formula; space group; system; method; remark; result; experiment
Ca2Co3Au; R-3m; -; DFT-HSE06; doubtful; V/N 18.6 Å³/atom; -
B2NAs; P3m1; -; DFT (LDA); doubtful: it includes the strain energy of another functional's geometry; heat of formation 0.21 eV/atom; -
CsCl-type CuTi; -; -; EAM (force field); -; V/N 14.7 Å³/atom; CuTi (P4/mmm): volume = 14.08 Å³/atom (diffraction)
CaRu2BPb2; P4/mmm; -; PET-OMAD-S (machine-learned potential); -; "arithmetic mean of the Voigt and Reuss shear moduli 41.52 GPa; aggregate Young's modulus Y (VRH) 109.1 GPa; elastic stiffness c11 240.5 GPa; elastic stiffness c12 52.09 GPa; elastic stiffness c13 58.22 GPa; elastic stiffness c33 111.3 GPa"; -
Ruddlesden-Popper Sr2SnO4; I4/mmm; -; DFT-PBEsol; -; heat of formation -2.50 eV/atom; -
Y6CoBiSb; P-6; +3% biaxial strain in the (10-10) plane; DFT-r2SCAN; -; V/N 28.3 Å³/atom; -
PdFe5B2; Immm; -; RPA@PBEsol; doubtful: it includes the strain energy of another functional's geometry; heat of formation -0.07 eV/atom; -
Mo3WTi2C6; P-3m1; -; DFT-r2SCAN; -; mean density of states in a window of roughly ±0.4 eV centred on EF 0.444 states/eV per atom; -
Mn3P; Cmcm; -; MACE-MPA-0 (machine-learned potential); -; V/N 11.5 Å³/atom; Mn3P (I-4): volume = 12.13 Å³/atom (diffraction)
BaCuMnS3; P2_1/m; -; DFT-PBEsol; -; "mean density of states in a window of roughly ±0.4 eV centred on EF 0.369 states/eV per atom; spin polarization near EF 73.23 %; max. atomic spin moment ms 3.583 μB"; -
Pb3CdSe4; R-3m; -; DFT-PBEsol; -; conduction-band effective mass 0.12 m0; -
RbAgHgTe2; I-4m2; -; DFT-r2SCAN; -; heat of formation -0.53 eV/atom; -
SrAu4Bi4; I4/m; -; DFT-r2SCAN; -; V/N 27.6 Å³/atom; -
CuTi2Sb3; P-4m2; -; DFT-r2SCAN; -; mean density of states in a window of roughly ±0.2 eV centred on EF 0.698 states/eV per atom; -
SrCaPt6In4; P6/mmm; -; DFT-HSE06; without LO-TO splitting; highest-frequency Γ mode without LO–TO splitting 229 cm^-1; -
antiferroelectric PZO; -; -; optPBE-vdW; -; theoretical minimum direct energy gap 2.994 eV; -
BaMn2Ge2; I4/mmm; (100)-layered antiferromagnetic order; DFT-PBEsol; -; "mean density of states in a window of roughly ±0.4 eV centred on EF 0.666 states/eV per atom; max. atomic spin moment ms 2.819 μB; energy referenced to the solution from a ferromagnetic initial guess 23.80 meV per Mn atom"; BaMn2Ge2 (I4/mmm): ordered moment = 3.6 μB (for Mn, 2 K, neutron diffraction)
ilmenite-type nickel(II) titanate; -; at a pressure of 8 GPa; DFT-PBEsol; -; net spin moment 0.40 μB/atom; NiTiO3 (R-3) at ambient pressure: saturation moment per atom = 0.446 μB (in a saturating field, 1.5 K, pulsed-field magnetisation)
CrAl; P4/nmm; -; RPA@r2SCAN; -; heat of formation -0.15 eV/atom; -
Sn8GaN4; I4/m; -; DFT-PBEsol; -; mean density of states in a window of roughly ±0.4 eV centred on EF 0.329 states/eV per atom; -
CdBiSeS; R3m; -; DFT (LDA); -; mean density of states in a window of roughly ±0.2 eV centred on EF 0.554 states/eV per atom; -
HfZrAg; I4mm; -; DFT-r2SCAN; -; V/N 20.8 Å³/atom; -
V3Cr3Ge2; R32; -; MS-B86bl; -; heat of formation -0.27 eV/atom; -
15R-silicon carbide; -; +1.5% shear, axes [11-20] and [1-100]; r2SCAN+D4; -; theoretical band gap Eg 2.20 eV; unstrained SiC (15R, R3m): band gap = 2.9 eV (indirect)